Computed values

InAl3As3Sb (P3m1) by LAK -> calculated band gap 0.92 eV
Hf2ZrNbN4 (P-6m2) by LDA (VWN) -> calculated band gap 0.00 eV
CdGaAlSSe₃ (P1, triclinic), -1% biaxial strain parallel to (001) by PBEsol -> calculated band gap 1.93 eV
RhPt₂Zn (Cmmm, orthorhombic), -1.5% biaxial strain parallel to (001) by OFR2 -> calculated band gap 0.00 eV
BaAgP (P6₃/mmc, hexagonal) by SCAN+rVV10 -> calculated band gap 0.31 eV
GaAlBSbP₂ (C2, monoclinic) by M06 -> calculated band gap 1.65 eV
MgInGaO₄ (R3m, rhombohedral), -1% biaxial strain parallel to (0001) by r²SCAN -> calculated band gap 2.79 eV
Al₄P₃As (I4̄2m, tetragonal), uniaxial strain ∥ [001]: +1.2% by HSE06 -> calculated band gap 2.06 eV
MgZn₃O₄ (Cmmm, orthorhombic), uniaxial strain ∥ [100]: -1.2% by HSE06 -> calculated band gap 3.19 eV [measured: MgZn3O4 (alloy, P63mc): band gap 3.83 eV (film, optical absorption)]
Ba₅N₂S₂ (C2/m, monoclinic) by HSE06 -> calculated band gap 1.46 eV
Mg₂LaCuP₃ (P6₃/mmc, hexagonal) by HSE06 -> calculated band gap 0.00 eV
LiNaMoO₄ (I4̄, tetragonal) by TASK -> calculated band gap 5.57 eV
Na₃SbS₂Se₂ (Fmm2, orthorhombic) by HSE06 -> calculated band gap 2.47 eV
Al2CO (R-3m) by M06 -> calculated band gap 2.68 eV
Mg₂Cd₂SeS₃ (Imm2, orthorhombic) by r²SCAN -> calculated band gap 1.12 eV
SnWS₂Te₂ (P3m1, trigonal) by HSE06 -> calculated band gap 0.00 eV
Ca₂YCu₃ (P4/mmm, tetragonal), lattice parameters set to Ca₂YZn₃ values by r²SCAN -> calculated band gap 0.00 eV
CdMg4S4Se (R3m) by HSE06 -> calculated band gap 2.64 eV
Mo₄Pt₃Cu (Cmm2, orthorhombic), lattice parameters set to Mo₄Pt₃Ag values by PBEsol -> calculated band gap 0.00 eV
Ca₂CuSi (Fm3̄m, cubic), lattice parameters set to Ca₂AgSi values by r²SCAN+SOC -> calculated band gap 0.00 eV
BaPdSiGe₂ (I4mm, tetragonal) by MS0 -> calculated band gap 0.00 eV
MoSnSSe₃ (P3m1, trigonal) by HISS+SOC -> calculated band gap 0.00 eV
YTlSe₂ (P6₃/mmc, hexagonal), +2% biaxial strain parallel to (0001) by HSE06 -> calculated band gap 1.80 eV
InGa2Al2As5 (I-4m2), +3% uniaxial strain along [110], other dimensions held by r²SCAN -> calculated band gap 0.87 eV
K₂Ca₂BiAs (P4mm, tetragonal) by DSH -> calculated band gap 1.97 eV
Mg3TiRh4 (P4/mmm) by r²SCAN -> calculated band gap 0.00 eV
CaTiSiO5 (C2/c) by HSE06 -> calculated band gap 4.73 eV
Ba₂FeTaO₆ (Fm3̄m, cubic), lattice parameters set to Ba₂AlTaO₆ values by HSE06 -> calculated band gap 2.79 eV
NaYO2 (R3m) by HSE06 -> calculated band gap 5.49 eV
Sn₂SSe (I4₁/amd, tetragonal), lattice parameters set to Pb₂SSe values by BEEF-vdW (remark: doubtful: so small a gap may close between the k-points) -> calculated band gap 0.04 eV
CaZnF₅ (C2/c, monoclinic), lattice parameters set to SrZnF₅ values by HSE06 -> calculated band gap 0.00 eV
InGaAlP₃ (Cmc2₁, orthorhombic) by PBE0 -> calculated band gap 2.77 eV